ordered Li$_2$Se$_{0.25}$S$_{0.75}$ [Pm-3m]; HSE06@PBE; theoretical widest gap in the density of states around E$_F$: 3.992 eV; theoretical E$_{LUMO}$ − E$_{HOMO}$: 3.992 eV
HfSnSi$_2$O$_8$ [Cmm2]; HSE06@PBE; theoretical widest gap in the density of states around E$_F$: 4.288 eV; theoretical E$_{LUMO}$ − E$_{HOMO}$: 4.288 eV
Y$_2$TaNbO$_8$ [P2], O-site N (site 3 of 4), x_N = 6.25%; HSE06@PBE; theoretical widest gap in the density of states around E$_F$: 2.697 eV; theoretical E$_{LUMO}$ − E$_{HOMO}$: 2.017 eV; net spin magnetisation per cell: 1 μ_B; highest spin magnetic moment among all atomic sites: 0.251 μ_B
ScBi2SbTe6, Pb substituting for Bi (site 2 of 2) in a sheet, 1 in 4; DFT (PBE); theoretical widest gap in the density of states around E$_F$: 0.862 eV; theoretical E$_{LUMO}$ − E$_{HOMO}$: 0.000 eV
Cu$_2$S$_3$O$_{12}$ [R-3], Cu-site Zn (site 2 of 2), on 1 of 4 sublattice sites; RPBE; theoretical widest gap in the density of states around E$_F$: 4.797 eV; theoretical E$_{LUMO}$ − E$_{HOMO}$: 0.000 eV
MoSeTe [P63mc], S substituting for Se, 1 in 8; HSE06@PBE; theoretical widest gap in the density of states around E$_F$: 0.933 eV; theoretical E$_{LUMO}$ − E$_{HOMO}$: 0.933 eV
Sn$_3$SSe$_5$ [P3m1], S-site Cl, on 1 of 4 sublattice sites; PBE+D3(BJ); theoretical widest gap in the density of states around E$_F$: 0.410 eV; theoretical E$_{LUMO}$ − E$_{HOMO}$: 0.000 eV [experimental value: undoped Sn3SSe5 (alloy, P-3m1): optical gap = 1.41 eV (300 K, piezoreflectance)]
zinc-blende AlP [F-43m]; vdW-DF-C09; theoretical widest gap in the density of states around E$_F$: 1.494 eV; theoretical E$_{LUMO}$ − E$_{HOMO}$: 1.494 eV [experimental value: band gap = 2.45 eV (300 K, indirect absorption edge)]
AlN [I4/mmm], neutral O in an interstitial position, biaxially strained by -2% in the (001) plane, cell of 32 atoms; HSE06+D3(BJ); theoretical widest gap in the density of states around E$_F$: 5.806 eV; theoretical E$_{LUMO}$ − E$_{HOMO}$: 5.806 eV [experimental value: undoped AlN (P63mc): band gap = 6.1 eV (direct)]
Cs4HgCdTe2 [R-3m], neutral Hg-on-Cd antisite, under -2% of biaxial strain in the (0001) plane ({111} on the underlying cubic axes), 32-atom cell; rev-vdW-DF2; theoretical widest gap in the density of states around E$_F$: 1.607 eV; theoretical E$_{LUMO}$ − E$_{HOMO}$: 1.607 eV
Ga$_4$Al$_2$P$_5$As [Cm], Ga-site Sn (site 1 of 4), x_Sn = 8.33%; PBEsol+D3(BJ); theoretical widest gap in the density of states around E$_F$: 0.927 eV; theoretical E$_{LUMO}$ − E$_{HOMO}$: 0.000 eV
GeSi$_2$N$_4$ [P2$_1$/m]; DFT-LDA; theoretical widest gap in the density of states around E$_F$: 3.679 eV; theoretical E$_{LUMO}$ − E$_{HOMO}$: 3.679 eV
beta-LiGaO$_2$, Li-site Zn, on 1 of 8 sublattice sites; mBJ; theoretical widest gap in the density of states around E$_F$: 4.740 eV; theoretical E$_{LUMO}$ − E$_{HOMO}$: 0.000 eV [experimental value: undoped LiGaO2 (Pna21): band gap = 5.6 eV (powder, optical band gap)]
α-AlF$_3$ [R-3c]; mBJ; theoretical widest gap in the density of states around E$_F$: 11.12 eV; theoretical E$_{LUMO}$ − E$_{HOMO}$: 11.12 eV [experimental value: band gap = 11.0 eV (approximate value)]
MgZnGe2O6 [R3], Sb substituting for Ge (site 2 of 2), 1 in 8; DFT (PBE); theoretical widest gap in the density of states around E$_F$: 2.498 eV; theoretical E$_{LUMO}$ − E$_{HOMO}$: 0.000 eV
ordered SnS$_{1.75}$Se$_{0.25}$ [R3m]; DFT (PBEsol); theoretical widest gap in the density of states around E$_F$: 0.844 eV; theoretical E$_{LUMO}$ − E$_{HOMO}$: 0.844 eV
GeBi$_2$Te$_4$ [R3m], -1.5% biaxial strain in the (0001) plane, indexed on the ordered cell; r²SCAN+rVV10; theoretical widest gap in the density of states around E$_F$: 0.420 eV; theoretical E$_{LUMO}$ − E$_{HOMO}$: 0.420 eV [experimental value: unstrained GeBi2Te4 (alloy, R-3m): band gap = 0.18 eV (10 K, photon-energy-dependent ARPES)]
La$_2$TiBiO$_6$ [R3]; HSE06 hybrid DFT (remark: doubtful); theoretical widest gap in the density of states around E$_F$: 1.655 eV
GeSi5 [Cmc21], neutral Si-on-Ge antisite, 36-atom cell; r2SCAN meta-GGA; theoretical widest gap in the density of states around E$_F$: 0.658 eV; theoretical E$_{LUMO}$ − E$_{HOMO}$: 0.658 eV
InGa$_3$Al$_2$N$_6$ [P3m1]; PBE0@PBE; theoretical widest gap in the density of states around E$_F$: 2.985 eV; theoretical E$_{LUMO}$ − E$_{HOMO}$: 2.985 eV
MgZn4O5 [R3m]; PBE+U; theoretical widest gap in the density of states around E$_F$: 1.385 eV; theoretical E$_{LUMO}$ − E$_{HOMO}$: 1.385 eV [experimental value: Zn0.8Mg0.2O (alloy, wurtzite, P63mc): optical gap = 3.75 eV (film, 300 K, nominal composition, Mg fraction 0.1725 by EDX, Tauc plot of absorption)]
Sr$_3$SeTe$_2$ [P-6m2], neutral Se monovacancy, calculated in a cell of 24 atoms; HSE03; theoretical widest gap in the density of states around E$_F$: 1.667 eV; theoretical E$_{LUMO}$ − E$_{HOMO}$: 0.373 eV; net spin magnetisation per cell: 0.000 μ_B; highest spin magnetic moment among all atomic sites: 0.000 μ_B
corundum-type Ga$_2$O$_3$, O-site As, x_As = 8.33%; DFT (PBEsol); theoretical widest gap in the density of states around E$_F$: 0.608 eV; theoretical E$_{LUMO}$ − E$_{HOMO}$: 0.143 eV [experimental value: undoped Ga2O3 (α, corundum, R-3c): band gap = 5.1 eV]
MgCdZnO$_3$ [P2$_1$/m], Cd-site Au, on 1 of 4 sublattice sites; PBEsol+D3(BJ); theoretical widest gap in the density of states around E$_F$: 0.264 eV; theoretical E$_{LUMO}$ − E$_{HOMO}$: 0.000 eV